DFT results

* Ga1 Ge2 Sb1 Te5 [P3m1, no. 156], biaxial ε∥ = +3%, (0001) plane: LDA (remark: doubtful) electronic density of states near the Fermi level (within about 0.2 eV) 0.185 states/eV per atom
* Fe3 Sn1 [Fm-3m, no. 225]: r2SCAN+rVV10 electronic density of states near the Fermi level (within about 0.2 eV) 0.802 states/eV per atom, mean Fermi speed 3.585 10⁵ m/s, near-EF spin polarization -57.65 %, largest single-site spin moment (m_max) 2.721 μ_B; vs experiment: Fe3 Sn1 (P63/mmc): ordered moment 2.2 μB (for Fe, saturation magnetisation)
* K3Sr [Pm-3m]: PBEsol+SOC electronic density of states near the Fermi level (within about 0.2 eV) 1.054 states/eV per atom, mean Fermi speed 5.202 10⁵ m/s
* Ag2 Ni1 Sn1 [P4/nmm, no. 129], biaxial ε∥ = +2%, (110) plane: vdW-DF2 electronic density of states near the Fermi level (within about 0.2 eV) 0.477 states/eV per atom